First-principles data

Calculations on Nb2IrGa in Pmmm with r2SCAN yield a states at Fermi level with spin-orbit coupling of 0.56 per eV per atom.

With r2SCAN+rVV10, we obtain for C₁₂H₁₄N₂O₁₀U in P1̄, No. 2 a net moment of 0.0 μB/atom.

With r2SCAN, we obtain for Ba2PtGe in P21/m a reflectance (450 nm) of 39 %, a reflectance (550 nm) of 40 %, a reflectance (633 nm) of 38 % and a reflectance (650 nm) of 39 %.

Calculations on AlPd₂Ca in Pmmn, No. 59 with r2SCAN yield an absorption of a small sphere in water (400 to 700 nm) of 31 μm²/μm³ and an absorption of a small sphere in water (700 to 1350 nm) of 3.4 μm²/μm³.

With r2SCAN, we obtain for Zn₅CuNi₄ in P4/mmm, No. 123 a bulk modulus of 161 GPa.

With r2SCAN, we obtain for Al₂MgY₃ in P4/mmm, No. 123 a unscreened plasma energy of free electrons of 2.77 eV, a least unscreened plasma energy over polarisations of 2.47 eV, a lowest plasmon of 12.91 eV, a plasmonic quality −ε1/ε2 at 633 nm of 0.12, a sunlight absorbed by an opaque piece of 42 % and a daylight through a 10 nm film of 20 %.

With r2SCAN, we obtain for PdBaNaH₃ in P6₃/mmc, No. 194 a shear modulus of 13.5 GPa, a Young's modulus of 36.3 GPa, a Poisson ratio of 0.34, a density of 4.64 g/cm³, a hydrostatic bulk modulus of 38.4 GPa and a universal anisotropy index of 5.8.

With r2SCAN shifted to the HSE06 gap, we obtain for Er₂TbSmN₄ in P2/m, No. 10 a refractive index at long wavelengths of 3.18, an electronic permittivity of 10.1, a refractive index at 589 nm of 2.88, a birefringence at long wavelengths of 0.017, a birefringence at 589 nm of 0.012 and an onset of direct absorption at 1 per μm of 1.07 eV.

With r2SCAN, we obtain for Sn₂Pd in I4₁/acd, No. 142 a volume of 22 Å³/atom. Experiment gives it a volume of 21.37 Å³/atom (diffraction).

With r2SCAN, we obtain for Ba2Ag5Zn5 in Amm2 a states at the Fermi level per eV per atom of its element (Ba 5d) of 1.00, a states at the Fermi level per eV per atom of its element (Ag 4d) of 0.042 and a states at the Fermi level per eV per atom of its element (Zn 3d) of 0.008.

With r2SCAN, we obtain for ZnPt₆V in P4/mmm, No. 123 a states at the Fermi level of 0.79 per eV per atom.

Calculations on KCmMo2O8 in I-4 with HSE06 yield a calculated band gap of 4.7 eV.

With r2SCAN+U, we obtain for La5Mo2O12 in P1 an electrons per atom (filled shells, La 5d) of 1.1, a band centre from the valence band top (filled shells, La 5d) of -3.36 eV, an electrons per atom (filled shells, La 4f) of 0.2, a band centre from the valence band top (filled shells, La 4f) of -2.46 eV, an electrons per atom (filled shells, Mo 4d) of 3.6 and a band centre from the valence band top (filled shells, Mo 4d) of -4.33 eV.

With r2SCAN, we obtain for HoB₄ in P4/mbm, No. 127 an interband ε2 (0.5 eV) of 52, an interband ε2 (0.75 eV) of 46, an interband ε2 (1 eV) of 28, an interband ε2 (1.25 eV) of 16, an interband ε2 (1.5 eV) of 9.9 and an interband ε2 (2 eV) of 7.3.

With r2SCAN, we obtain for Au3Bi in R-3m a mean Bader charge (Au) of -0.21 e and a mean Bader charge (Bi) of 0.62 e.

Calculations on NbLiNaBr₆ in P3̄1c, No. 163 with r2SCAN+rVV10 yield an energy of formation of -1.3 eV/atom.